{"formula": "NiAs-type NiS", "experiment": "volume 13.60 Å³/atom (diffraction)", "xc": "SCAN+rVV10", "volume [Å³/atom]": 12.9}
{"formula": "VNb3", "sg": "P4/mmm, No. 123", "xc": "MACE-MPA-0 (machine-learned potential)", "volume [Å³/atom]": 17.1}
{"formula": "Cs3NaMoWO8", "sg": "P3m1", "xc": "DFT (PBEsol)", "volume [Å³/atom]": 20.1}
{"formula": "ScHfRu2", "sg": "Immm", "xc": "vdW-DF2", "volume [Å³/atom]": 17.8}